Computed values

PET-OMAD-S (machine-learned potential) gives Rb6ICl5 (P-62m) a transverse wave speed c$_T$ in a polycrystalline solid of 1.468 km/s and an elastic-constant Debye temperature T$_D$ of 146.4 K.
PET-OMAD-S (machine-learned potential) predicts that monoclinic Ge$_3$SSe$_2$Y$_6$ (C2/m) has a transverse wave speed c$_T$ in a polycrystalline solid of 2.788 km/s and an elastic-constant Debye temperature T$_D$ of 321.3 K.
DFT (r2SCAN) predicts that orthorhombic Al$_2$Ru (Pnma) has a transverse wave speed c$_T$ in a polycrystalline solid of 3.917 km/s and an elastic-constant Debye temperature T$_D$ of 540.9 K. Experiment gives Al2Ru (orthorhombic TiSi2 type, Fddd) a Debye temperature of 520 K (ceramic, from elastic constants, ultrasonic pulse echo).
PET-OMat-S (machine-learned potential) gives triclinic Mo$_2$NbNi$_3$Ru$_3$W$_3$ (P-1) a transverse wave speed c$_T$ in a polycrystalline solid of 2.856 km/s and an elastic-constant Debye temperature T$_D$ of 392.7 K.
DFT (PBEsol) gives monoclinic GeS$_3$SeZn$_2$ (Cm) a transverse wave speed c$_T$ in a polycrystalline solid of 2.465 km/s and an elastic-constant Debye temperature T$_D$ of 293.5 K.
MACE-MPA-0 (machine-learned potential) predicts that monoclinic AsGa$_3$Hg$_3$Sb$_2$Te$_3$ (Cm) has a transverse wave speed c$_T$ in a polycrystalline solid of 1.645 km/s and an elastic-constant Debye temperature T$_D$ of 172.2 K.
DFT (PBEsol) gives orthorhombic BeHgS$_2$ (Pmc2$_1$) a transverse wave speed c$_T$ in a polycrystalline solid of 2.316 km/s and an elastic-constant Debye temperature T$_D$ of 289.4 K.
MACE-MPA-0 (machine-learned potential) gives monoclinic AsIr$_4$Sb$_3$Te$_4$ (Cm) a transverse wave speed c$_T$ in a polycrystalline solid of 2.512 km/s and an elastic-constant Debye temperature T$_D$ of 293.4 K.
DFT (PBEsol) gives monoclinic BrCl$_3$KPdRb (Pm) a transverse wave speed c$_T$ in a polycrystalline solid of 1.539 km/s and an elastic-constant Debye temperature T$_D$ of 161.8 K.
SevenNet-l3i5 (machine-learned potential) predicts that orthorhombic ordered Ba$_{0.5}$Sr$_{0.5}$CuSb (Imm2) has a transverse wave speed c$_T$ in a polycrystalline solid of 1.880 km/s and an elastic-constant Debye temperature T$_D$ of 205.8 K.
DFT (PBEsol) predicts that tetragonal ordered In$_2$Sb$_{0.5}$P$_{0.5}$Bi (I-4) has a transverse wave speed c$_T$ in a polycrystalline solid of 1.721 km/s and an elastic-constant Debye temperature T$_D$ of 177.8 K.
DFT (PBEsol) predicts that monoclinic LuO$_3$Y (P2/m) has a transverse wave speed c$_T$ in a polycrystalline solid of 2.495 km/s and an elastic-constant Debye temperature T$_D$ of 356.6 K.
DFT (r2SCAN) gives rhombohedral O$_6$PbSb$_2$Sn (R3) a transverse wave speed c$_T$ in a polycrystalline solid of 1.640 km/s and an elastic-constant Debye temperature T$_D$ of 206.5 K.
rVV10 gives trigonal Bi$_3$F$_4$Se$_4$Y (P3m1) a transverse wave speed c$_T$ in a polycrystalline solid of 1.503 km/s and an elastic-constant Debye temperature T$_D$ of 176.2 K.
DFT (PBEsol) gives tetragonal Ca$_2$MoO$_8$Se (I-4) a transverse wave speed c$_T$ in a polycrystalline solid of 3.061 km/s and an elastic-constant Debye temperature T$_D$ of 438.1 K.
DFT (PBEsol) gives monoclinic PbS$_4$Sr$_2$Zn (P2/m) a transverse wave speed c$_T$ in a polycrystalline solid of 2.174 km/s and an elastic-constant Debye temperature T$_D$ of 250.5 K.
MACE-MPA-0 (machine-learned potential) gives Ba4Ga4AlSi3 (I-42m) a transverse wave speed c$_T$ in a polycrystalline solid of 1.812 km/s and an elastic-constant Debye temperature T$_D$ of 199.4 K.
DFT (PBEsol) gives tetragonal O$_4$SnTi (I-4m2) a transverse wave speed c$_T$ in a polycrystalline solid of 3.025 km/s and an elastic-constant Debye temperature T$_D$ of 435.9 K.
DFT (PBEsol) gives orthorhombic BIn$_2$P$_3$ (Imm2) a transverse wave speed c$_T$ in a polycrystalline solid of 3.164 km/s and an elastic-constant Debye temperature T$_D$ of 387.2 K.
DFT (PBEsol) gives orthorhombic ordered In$_{0.8}$Al$_{0.2}$P$_{0.2}$As$_{0.8}$ (Imm2) a transverse wave speed c$_T$ in a polycrystalline solid of 2.414 km/s and an elastic-constant Debye temperature T$_D$ of 269.1 K.
HISS gives triclinic ClINa (P1) a transverse wave speed c$_T$ in a polycrystalline solid of 1.049 km/s and an elastic-constant Debye temperature T$_D$ of 109.0 K.
DFT (PBEsol) gives tetragonal ordered Ga$_2$Si$_{0.5}$Ge$_{0.5}$S (I-4) a transverse wave speed c$_T$ in a polycrystalline solid of 2.900 km/s and an elastic-constant Debye temperature T$_D$ of 344.8 K.
DFT (PBEsol) gives Ru6Zn2SiGe3 (I4mm) a transverse wave speed c$_T$ in a polycrystalline solid of 2.908 km/s and an elastic-constant Debye temperature T$_D$ of 410.9 K.
PET-OMAD-S (machine-learned potential) predicts that monoclinic Cu$_2$NaPSSe$_3$ (Cm) has a transverse wave speed c$_T$ in a polycrystalline solid of 1.859 km/s and an elastic-constant Debye temperature T$_D$ of 226.2 K.
PET-OMat-S (machine-learned potential) predicts that tetragonal ordered Hf$_{1.5}$Ti$_{1.5}$Fe$_2$Ni (I4/mmm) has a transverse wave speed c$_T$ in a polycrystalline solid of 2.030 km/s and an elastic-constant Debye temperature T$_D$ of 280.4 K.
DFT (PBEsol) gives monoclinic ordered Na$_2$CdSTe$_{0.5}$Se$_{0.5}$ (Cm) a transverse wave speed c$_T$ in a polycrystalline solid of 1.905 km/s and an elastic-constant Debye temperature T$_D$ of 217.7 K.
PET-OMat-S (machine-learned potential) predicts that orthorhombic ordered Ba$_{0.5}$Sr$_{0.5}$IBr (Pmn2$_1$) has a transverse wave speed c$_T$ in a polycrystalline solid of 1.437 km/s and an elastic-constant Debye temperature T$_D$ of 144.2 K.
PET-MAD-S 1.6 (machine-learned potential) predicts that orthorhombic Ag$_4$PdPt$_3$ (C222) has a transverse wave speed c$_T$ in a polycrystalline solid of 1.650 km/s and an elastic-constant Debye temperature T$_D$ of 219.2 K.
hybrid DFT (HSE06) predicts that monoclinic Al$_2$Na$_2$OSe$_3$ (C2) has a transverse wave speed c$_T$ in a polycrystalline solid of 2.196 km/s and an elastic-constant Debye temperature T$_D$ of 260.0 K.
DFT (PBEsol) gives trigonal Co$_4$Fe$_3$Ge$_2$ (P-3m1) a transverse wave speed c$_T$ in a polycrystalline solid of 3.105 km/s and an elastic-constant Debye temperature T$_D$ of 462.8 K.
PET-OMat-S (machine-learned potential) gives monoclinic ordered Mg$_{0.5}$Cd$_{0.5}$SiSbP (C2) a transverse wave speed c$_T$ in a polycrystalline solid of 2.554 km/s and an elastic-constant Debye temperature T$_D$ of 287.1 K.
HISS predicts that monoclinic Ba$_2$O$_2$Te (C2/m) has a transverse wave speed c$_T$ in a polycrystalline solid of 1.812 km/s and an elastic-constant Debye temperature T$_D$ of 204.1 K.